1. Pb2AsNbO6 (Amm2), on the lattice of Pb2SbNbO6: GGA-PBE mean distance to the nearest neighbour 1.928 Å, mean distance from the As site to its 2 nearest neighbours 1.770 Å
2. spinel ZnCr<sub>2</sub>Se<sub>4</sub>, [111] axis strained uniaxially by -0.8%: GGA-PBE net magnetic moment 0.9 μB per atom [measured: unstrained ZnCr2Se4 (spinel, Fd-3m): saturation moment per atom = 0.8571 μB (2 K, magnetisation)]
3. YInGa2O6 (P-3m1), +3% biaxial strain in the (0001) plane: GGA-PBEsol hole mass (harmonic mean over directions) 1.964 m_e, energy relative to the unstrained cell 13.77 meV/atom, mean in-plane stress, positive in tension 5.980 GPa
4. SrInGa (Pnma): GGA-PBEsol volume 26 Å³ per atom
5. Al3P2Sb (Imm2): GGA-PBE volume 24 Å³ per atom
6. 2H-GeC, B4-type starting model: optB88-vdW energy relative to the P3m1 structure 4.60 meV/atom
7. Al5InN6 (P4/mmm): PET-MAD-S 1.6 (machine-learned potential) bulk modulus 241 GPa
8. ScZn<sub>3</sub>B (Pm-3m, No. 221): SCAN density of states within about 0.2 eV of the Fermi level 0.571 states/eV per atom
9. ordered W<sub>0.5</sub>Mo<sub>0.5</sub>Se<sub>2</sub> (P-6m2, No. 187), +4.5% (0001) biaxial strain, out-of-plane dimension fixed: DFT-LDA calculated band gap 0.4 eV [measured: W0.5Mo0.5Se2 (monolayer, P63/mmc): optical gap = 1.57 eV (monolayer, 300 K, photoluminescence)]
10. beta-CuCl: GGA-PBEsol (remark: without LO-TO splitting) highest zone-center phonon frequency 274 cm⁻¹ [measured: CuCl (F-43m): highest zone-centre phonon = 173 cm⁻¹ (single crystal, 80 K, Raman)]
11. Al3PSb2 (Imm2): r2SCAN+D3(BJ) shear modulus (Hill average) 38.00 GPa, Young's modulus (Hill average) 95.90 GPa, Poisson's ratio (Hill average) 0.262, Vickers hardness (empirical estimate) 5.737 GPa, longitudinal speed of sound in a polycrystal 5.559 km/s
12. zinc blende BN, biaxially strained by -2% in the (001) plane: CHGNet 0.3.0 (machine-learned potential) energy relative to the unstrained cell 7.709 meV/atom, mean in-plane stress, positive in tension -11.26 GPa